MACE-MPA-0 (machine-learned potential) run on alpha-quartz silicon dioxide finished: second-order elastic constant C44 = 52.22 GPa, isotropic Poisson ratio (VRH) = 0.067, isotropic aggregate VP = 6.059 km s⁻¹, transverse sound velocity vt of the polycrystalline aggregate = 4.128 km s⁻¹, θD^el = 564.4 K [experimental value: C44 57.9 GPa (quartz, trigonal, single crystal), Poisson's ratio 0.08 (quartz, isotropic mean value for mineral), longitudinal speed of sound 6.048 km/s (295 K, Voigt-Reuss-Hill average of measured elastic constants), transverse speed of sound 4.09 km/s (295 K, Voigt-Reuss-Hill average of measured elastic constants), Debye temperature 574 K (low quartz, from elastic constants, from averaged shear and compressional velocities)]
PET-OMAD-S (machine-learned potential) run on Bi3In3Se8 in R-3m, #166 finished: second-order elastic constant C44 = 10.74 GPa, isotropic Poisson ratio (VRH) = 0.394, isotropic aggregate VP = 3.125 km s⁻¹, transverse sound velocity vt of the polycrystalline aggregate = 1.309 km s⁻¹, θD^el = 142.1 K
MACE-MPA-0 (machine-learned potential) run on GeIrMg in P4/nmm, #129 finished: second-order elastic constant C44 = 33.65 GPa, isotropic Poisson ratio (VRH) = 0.307, isotropic aggregate VP = 4.402 km s⁻¹, transverse sound velocity vt of the polycrystalline aggregate = 2.322 km s⁻¹, θD^el = 299.3 K
PET-OMAD-S (machine-learned potential) run on Ag3Ca4Rh in R-3m, #166 finished: second-order elastic constant C44 = 18.52 GPa, isotropic Poisson ratio (VRH) = 0.311, isotropic aggregate VP = 3.770 km s⁻¹, transverse sound velocity vt of the polycrystalline aggregate = 1.976 km s⁻¹, θD^el = 232.5 K
r²SCAN run on Br4K2Te in I4/mmm, #139 finished: second-order elastic constant C44 = 4.36 GPa, isotropic Poisson ratio (VRH) = 0.274, isotropic aggregate VP = 2.420 km s⁻¹, transverse sound velocity vt of the polycrystalline aggregate = 1.350 km s⁻¹, θD^el = 135.3 K
PET-OMat-S (machine-learned potential) run on GaMnNi6 in P-6m2, #187 finished: second-order elastic constant C44 = 55.15 GPa, largest normal-mode wavenumber at the simulation cell's Brillouin-zone center = 285.6 cm-1, isotropic Poisson ratio (VRH) = 0.316, isotropic aggregate VP = 5.418 km s⁻¹, transverse sound velocity vt of the polycrystalline aggregate = 2.811 km s⁻¹, θD^el = 416.9 K
MACE-MPA-0 (machine-learned potential) run on CuInSn in P42/mmc, #131 finished: second-order elastic constant C44 = 13.01 GPa, isotropic Poisson ratio (VRH) = 0.371, isotropic aggregate VP = 3.280 km s⁻¹, transverse sound velocity vt of the polycrystalline aggregate = 1.487 km s⁻¹, θD^el = 176.6 K
r²SCAN run on L12 Pd3V (remark: not the ground state) finished: second-order elastic constant C44 = 116.9 GPa, largest local magnetic moment (spin contribution) = 1.694 Bohr magnetons, isotropic Poisson ratio (VRH) = 0.332